Q: What does PBEsol give for FeCoGeSi (P2₁, No. 4)?
A: The magnetic moment per atom is 0.27 μ_B/atom.

Q: What does LDA give for NiAs-type nickel bismuthide (P6₃/mmc, No. 194) (uniaxial [0001] strain of +1%)?
A: The cell volume per atom is 18.5 Å3/atom.

Q: What does PET-OMAD-S (machine-learned potential) give for TaRu₃ (Pm3̄m, No. 221)?
A: The bulk modulus K is 290 GPa.

Q: What does PBE give for HgMgS₂ (P3m1, No. 156) (uniaxial [0001] strain of +2%)?
A: The cell volume per atom is 25.2 Å3/atom.

Task: estimate the EAM (force field) result for FeNi₉ (P6̄m2, No. 187).
Answer: bulk modulus K 152 GPa

Q: What does PBE give for a free-standing 2D crystal of Sn₃Se₅S (in-plane ε_xx = ε_yy = -1%) (remark: doubtful)?
A: The ionization potential is 6.08 eV.

Q: What does PBE give for YScSi2O7 (C2/c) (C2 order with 33% unlike pairs)?
A: The calculated band gap E_g is 4.38 eV.

Q: What does WC give for TiNbO₄ (I4̄m2, No. 119) (uniaxial [110] strain of -1.6%)?
A: The magnetic moment per atom is 0.09 μ_B/atom.

Q: What does PBE give for InAlO₃ (Cc, No. 9)?
A: The calculated smallest valence-to-conduction band gap at the same k-point is 2.263 eV.

Q: What does PET-OMat-S (machine-learned potential) give for molybdenum diarsenide (MoAs₂) (Pa3̄, No. 205)?
A: The cell volume per atom is 20.8 Å3/atom.
Experiment gives MoAs2 (C2) a volume of 16.77 Å³/atom (diffraction).

Q: What does r²SCAN give for LaRhGa₃ (I4mm, No. 107)?
A: The D_calc is 7.579 g/cm3, the mean nearest-neighbour distance is 2.617 Å, the length of lattice vector a is 4.331 Å, the unit-cell parameter c is 10.53 Å and the avg. 1NN shell distance (Ga site) is 2.610 Å.

Task: estimate the PBE result for NiBr₃ (R3̄, No. 148).
Answer: largest atomic spin magnetic moment 0.715 Bohr magnetons

Q: What does PBEsol give for Ba₂TaSnO₆ (P4/mmm, No. 123) (+2.4% equibiaxial strain in (100))?
A: The density of electronic states g(E) within roughly 0.2 eV on either side of the Fermi level is 0.092 states/eV per atom, the total energy per atom referenced to zero strain is 13.97 meV/atom and the half-trace of the in-plane stress tensor (compression negative) is 6.311 GPa.

Task: estimate the PBE result for SnS2 (Fd-3m) (+0.5% biaxial strain in the (001) plane).
Answer: cell volume per atom 24.6 Å3/atom

Task: estimate the rev-vdW-DF2 result for Ge₂BiSbTe₅ (R3m, No. 160).
Answer: cell volume per atom 31.3 Å3/atom

Q: What does AM05 give for SnSi5Ge6 (C2) (+3% uniaxial strain along [010], other dimensions held) (remark: doubtful)?
A: The m_e* is 0.14 m0.

Task: estimate the SevenNet-l3i5+D3(BJ) (machine-learned potential) result for calcium zirconium trioxide (CaZrO₃) (P3m1, No. 156) (remark: without LO-TO splitting).
Answer: maximum zone-center phonon frequency (no LO-TO splitting) 625 1/cm

Task: estimate the PET-OMat-S (machine-learned potential) result for In₂GaN₂As (P3m1, No. 156).
Answer: Hill-averaged shear modulus G_H 34.28 GPa, VRH-averaged elastic modulus E 90.88 GPa, single-crystal elastic constant C11 127.9 GPa, single-crystal elastic constant C12 64.10 GPa, single-crystal elastic constant C13 59.61 GPa and single-crystal elastic constant C33 162.5 GPa

Task: estimate the PBE result for HfTiGe2Si2 (F222) (+1.2% biaxial strain in the (001) plane).
Answer: length of lattice vector a 5.105 Å, b-axis length 8.731 Å, unit-cell parameter c 8.867 Å, D_calc 7.191 g/cm3, mean nearest-neighbour distance 2.650 Å and shortest Hf nearest-neighbour distance 2.673 Å

Q: What does LAK give for TiNbAlC (P-3m1) (P-3m1 order with 17% unlike pairs) (remark: doubtful: it includes the strain energy of another functional's geometry)?
A: The energy per atom referenced to the P3̄m1-ordered phase with 0% unlike pairs is -6.937 meV/atom.

Task: estimate the PBE result for a free-standing 2D crystal of MoSSe (uniaxial strain of +2.4% parallel to the shortest primitive vector).
Answer: total energy per atom referenced to zero strain 5.489 meV/atom and uniaxial stress (tension positive) 2.444 N/m

Q: What does LDA give for SnMoSe₄ (P2/m, No. 10) (same cell size and shape as SnMoS₄)?
A: The density of electronic states g(E) within roughly 0.2 eV on either side of the Fermi level is 0.550 states/eV per atom.

Task: estimate the PET-OMat-S (machine-learned potential) result for TiSi₄C₅ (I4̄m2, No. 119) (remark: without LO-TO splitting).
Answer: maximum zone-center phonon frequency (no LO-TO splitting) 865 1/cm

Q: What does PBE give for RuCo (R3̄m, No. 166) (remark: not the ground state)?
A: The magnetic moment per atom is 0.54 μ_B/atom.

Q: What does WC give for LiIr₆P₄ (P6̄m2, No. 187) (same cell size and shape as LiCo₆P₄)?
A: The density of electronic states g(E) within roughly 0.4 eV on either side of the Fermi level is 0.283 states/eV per atom.

Task: estimate the LDA result for B1 silver monochloride (uniaxial [110] strain of -1.5%).
Answer: cell volume per atom 19.4 Å3/atom
In the lab, unstrained AgCl (Fm-3m) shows a volume of 21.33 Å³/atom (diffraction).

Task: estimate the r²SCAN+D3(BJ) result for NbSTe (P6̄m2, No. 187) (shear strain of +2.4% between the [11̄00] and [0001] directions).
Answer: density of electronic states g(E) within roughly 0.2 eV on either side of the Fermi level 1.095 states/eV per atom, total energy per atom referenced to zero strain 0.345 meV/atom and stress in shear 0.214 GPa

Task: estimate the HSE06@PBE result for ZrWO₅ (I4mm, No. 107).
Answer: calculated band gap E_g 3.19 eV

Task: estimate the PBEsol result for MgZn5S4Te2 (P3m1) (+4.5% biaxial strain in the (0001) plane).
Answer: perpendicular strain ε_⊥ along the (0001) normal -2.605 %

Task: estimate the GLLB-SC result for SnF₂Br₂ (Cmmm, No. 65).
Answer: m_e* 0.47 m0

Task: estimate the GFN1-xTB (tight binding) result for zinc-blende AlP (F-43m) (+3.6% uniaxial strain along [110]).
Answer: lowest q = 0 optical phonon frequency ν_opt (minus sign if imaginary) 344.2 1/cm

Task: estimate the LDA result for magnesium diiodide (MgI₂) (R3̄m, No. 166).
Answer: cell volume per atom 32.3 Å3/atom
As measured, MgI2 (P-3m1) has a volume of 34.18 Å³/atom (150 K, diffraction).